HSE06@PBE run on ordered Hf₀.₅Zr₀.₅GeO₄ (#82), -1.5% biaxial strain in the (001) plane finished: calculated direct gap Eg,dir = 6.113 eV
HSE run on BePS₃, two-dimensional crystal finished: calculated direct gap Eg,dir = 3.095 eV
HSE06@PBE run on W3MoTe8 (P-6m2) finished: calculated direct gap Eg,dir = 1.437 eV
HSE03 run on Pb2ZrTiO6 (P4mm), -3% uniaxial strain along [001] finished: calculated direct gap Eg,dir = 3.909 eV
PBE0 run on ordered BaZr₀.₅Ti₀.₅O₃ (#99), +2% biaxial strain in the (001) plane, other dimensions held finished: calculated direct gap Eg,dir = 4.525 eV
PBE0@PBE run on SnMgO₂ (#11), -1% biaxial strain in the (001) plane finished: calculated direct gap Eg,dir = 3.796 eV
GGA-PBEsol run on SnGeSi₁₀ (#8), +0.75% shear strain between [001] and [010] finished: calculated direct gap Eg,dir = 0.479 eV
HSE run on chalcopyrite ZnSnP2 (I-42d) finished: calculated direct gap Eg,dir = 1.755 eV; vs expt.: band gap 1.66 eV
mBJ run on ordered In₀.₅Al₁.₅O₃ (#148), on the lattice of InGa3O6 finished: calculated direct gap Eg,dir = 4.863 eV
GLLB-SC run on ordered CdS₀.₅Se₀.₅ (#156), +0.5% uniaxial strain along [11-20] finished: calculated direct gap Eg,dir = 1.709 eV
PBE+D3 run on HgZn3S4 (Pm) finished: calculated direct gap Eg,dir = 1.314 eV
PBE0@PBE run on ordered Rb₀.₅Na₀.₅O₄I (#160) finished: calculated direct gap Eg,dir = 5.211 eV
HSE06@PBE run on MgZn3O4 (Amm2), -3% uniaxial strain along [010], other dimensions held finished: calculated direct gap Eg,dir = 3.027 eV; vs expt.: MgZn3O4 (alloy, P63mc): band gap 3.83 eV (film, optical absorption)
HSE06@PBE run on SnF2 (P42/mnm) finished: calculated direct gap Eg,dir = 3.849 eV
HSE06@PBE run on ordered Zr₀.₅Hf₀.₅O₂ (#65) finished: calculated direct gap Eg,dir = 5.644 eV
WC run on ordered Ge₀.₅Si₀.₅O₂ (#65), +1.5% uniaxial strain along [100] finished: calculated direct gap Eg,dir = 2.967 eV
HSE run on Sc3InN4 (P4/mmm) finished: calculated direct gap Eg,dir = 1.335 eV
HSE06@PBE run on ordered In₀.₈Al₀.₂P₀.₂As₀.₈ (#8), -1% biaxial strain in the (010) plane finished: calculated direct gap Eg,dir = 0.892 eV
r²SCAN run on KNbSe₃ (#160) finished: calculated direct gap Eg,dir = 0.837 eV
GGA-PBEsol run on Cd₄HfSnO₈ (#10) finished: calculated direct gap Eg,dir = 0.936 eV
GGA-PBE run on ordered In₁.₅Al₀.₅O₃ (#8) finished: calculated direct gap Eg,dir = 0.984 eV
GGA-PBEsol run on Y₂HfTiO₇ (#8) finished: calculated direct gap Eg,dir = 4.319 eV
HSE03 run on LaNbO₄ (#4) finished: calculated direct gap Eg,dir = 4.788 eV; vs expt.: LaNbO4 (monoclinic fergusonite, C2/c): band gap 4.35 eV (powder, UV-vis diffuse reflectance)
DFT-LDA run on corundum-type Ga₂O₃ finished: calculated direct gap Eg,dir = 3.058 eV; vs expt.: smallest direct gap 5.3 eV (α (corundum))
PBE0 run on ordered Mg₀.₅Zn₀.₅O (#12), +3% uniaxial strain along [010] finished: calculated direct gap Eg,dir = 4.420 eV; vs expt.: Mg0.5Zn0.5O (alloy, P63mc): band gap 4.5 eV (film)
HSE06@PBE run on ordered Sn₀.₅Si₄.₅C (#143), -1% biaxial strain in the (0001) plane finished: calculated direct gap Eg,dir = 1.748 eV
optB88-vdW run on CdZn₂S₃ (#156), on the lattice of CdZn2Se3 finished: calculated direct gap Eg,dir = 1.102 eV
AM05 run on GeSi₂N₄ (#6), -1% uniaxial strain along [001] finished: calculated direct gap Eg,dir = 3.515 eV
HSE06@PBE run on Ba₂YTaO₆ (#225) finished: calculated direct gap Eg,dir = 5.160 eV; vs expt.: band gap 4.6 eV (powder, diffuse reflectance)
HSE run on SnGeSe2 (Pmn21) finished: calculated direct gap Eg,dir = 1.188 eV
GW (G0W0 from PBE) run on ordered Sn₀.₅Si₀.₅O₂ (#187) finished: calculated direct gap Eg,dir = 5.632 eV
SCAN run on Cd₃S₂Se (#8) finished: calculated direct gap Eg,dir = 1.228 eV